CaOSc₂ (R3̄m, rhombohedral), spin polarization neglected by r2SCAN meta-GGA => E_form -1.38 eV/atom
Magnéli phase V5O9 (P-1) by PBE0 => E_form -2.69 eV/atom [experimental value: formation enthalpy = -2.512 eV/atom (powder, 298.15 K, combustion calorimetry)]
InS₆Sc₃ (R3, rhombohedral) by r²SCAN+rVV10 => E_form -1.81 eV/atom
α-strontium pyrovanadate by r²SCAN+U => E_form -2.94 eV/atom
Ge2AsS2 (C2/m) by rev-vdW-DF2 => E_form -0.11 eV/atom
Co₃GaPr₃ (Cmcm, orthorhombic), spin polarization neglected by r2SCAN meta-GGA => E_form -0.03 eV/atom
InTiZn₂ (P4/mmm, tetragonal) by r2SCAN meta-GGA => E_form -0.23 eV/atom
AgCdGaTe₃ (Cm, monoclinic) by r²SCAN+rVV10 => E_form -0.35 eV/atom
GeVO4 (I41md) by r²SCAN+U => E_form -2.20 eV/atom
CsO₂Sb (C2/c, monoclinic) by r2SCAN meta-GGA => E_form -1.64 eV/atom
Au₂LaSi₂ (I4/mmm, tetragonal) by r2SCAN meta-GGA => E_form -0.69 eV/atom
CuMn₂O₅ (C2/c, monoclinic) by r²SCAN+U+rVV10 => E_form -1.51 eV/atom
LiP₃Si₃ (Pbam, orthorhombic) by r2SCAN meta-GGA => E_form -0.28 eV/atom
2H-barium cobaltite (P6₃/mmc, hexagonal) by r2SCAN meta-GGA => E_form -2.05 eV/atom
Ba2CoNi4Si4 (C2/m) by r2SCAN meta-GGA => E_form -0.51 eV/atom
Cu₂O₅Sr₃ (Immm, orthorhombic), spin polarization neglected by r2SCAN meta-GGA => E_form -2.15 eV/atom